double perovskite Ca2CoTeO6
functional: r2SCAN+U
remark: without LO-TO splitting
top zone-centre optical mode: 707 cm^-1
lab value: highest zone-centre phonon 725 cm⁻¹ (powder, 295 K, unpolarised Raman scattering)

CaPtF5 in C2/c
functional: DFT-r2SCAN
remark: without LO-TO splitting
top zone-centre optical mode: 607 cm^-1

NaC3H2O3N3·H2O in P-1
functional: r2SCAN+rVV10
remark: without LO-TO splitting
top zone-centre optical mode: 3556 cm^-1

lanthanum nickel gallium oxide La2NiGaO6 in P21/c
functional: r2SCAN+U
remark: without LO-TO splitting
top zone-centre optical mode: 674 cm^-1

Rb2NaGaF6 in Fm-3m
functional: DFT-r2SCAN
remark: without LO-TO splitting
top zone-centre optical mode: 531 cm^-1

rubidium selenide Rb2Se3 in Cmc21
functional: r2SCAN+rVV10
remark: without LO-TO splitting
top zone-centre optical mode: 251 cm^-1

Sc4GeTe4 in C2/m
functional: r2SCAN+rVV10
remark: without LO-TO splitting
top zone-centre optical mode: 260 cm^-1

barium silver aluminum fluoride BaAgAlF6 in P312
functional: DFT-r2SCAN
remark: has imaginary modes; without LO-TO splitting
top zone-centre optical mode: 558 cm^-1

Ba4PdP2 in I-42d
functional: r2SCAN+rVV10
remark: without LO-TO splitting
top zone-centre optical mode: 221 cm^-1

copper magnesium chromium selenide CuMgCr4Se8 in F-43m
functional: DFT-r2SCAN
remark: without LO-TO splitting
top zone-centre optical mode: 310 cm^-1

L10 MnGa
functional: DFT-r2SCAN
remark: without LO-TO splitting
top zone-centre optical mode: 228 cm^-1

barium indium bismuth oxide Ba2InBiO in P21/m
functional: r2SCAN+rVV10
remark: without LO-TO splitting
top zone-centre optical mode: 387 cm^-1

BaSrSn2Se4 in P2/m
functional: r2SCAN+rVV10
remark: has imaginary modes; without LO-TO splitting
top zone-centre optical mode: 150 cm^-1

silver copper scandium fluoride AgCuScF6 in C2/c
functional: DFT-r2SCAN
remark: without LO-TO splitting
top zone-centre optical mode: 543 cm^-1

copper scandium oxide Cu2ScO4 in I41/a
functional: DFT-r2SCAN
remark: without LO-TO splitting
top zone-centre optical mode: 680 cm^-1

Ba3Bi2 in P-3m1
functional: r2SCAN+rVV10
remark: without LO-TO splitting
top zone-centre optical mode: 98 cm^-1